compound, symmetry, method, calculated band gap E_g [eV], lab value
Sr4As2O, No. 139, HSE06, 1.84, -
Ca2PtO4, No. 65, HSE06, 3.14, -
Sc2GaS, No. 63, r2SCAN+rVV10, 0.00, -
CaZrV2O8, No. 119, DD-r2SCANH with spin-orbit coupling, 4.84, -
delafossite AgAlO2, No. 166, an optimally tuned hybrid with spin-orbit coupling, 3.49, "optical gap 3.6 eV (powder, diffuse reflectance)"
ordered Ga0.5Al0.5N, No. 156, DD-r2SCANH with spin-orbit coupling, 4.95, -
Bi24O33(PO4)2, No. 16, HSE06, 2.83, -
BaYCuS3, No. 63, DD-RSH-CAM with spin-orbit coupling, 2.61, -
Ca4CdS5, R3m, DD-r2SCANH with spin-orbit coupling, 4.01, -
KGaSb4, No. 62, HSE06, 0.82, -
La2InTe, No. 63, r2SCAN+rVV10, 0.00, -
Ag2HgSnSeS3, No. 8, HSE06, 0.78, -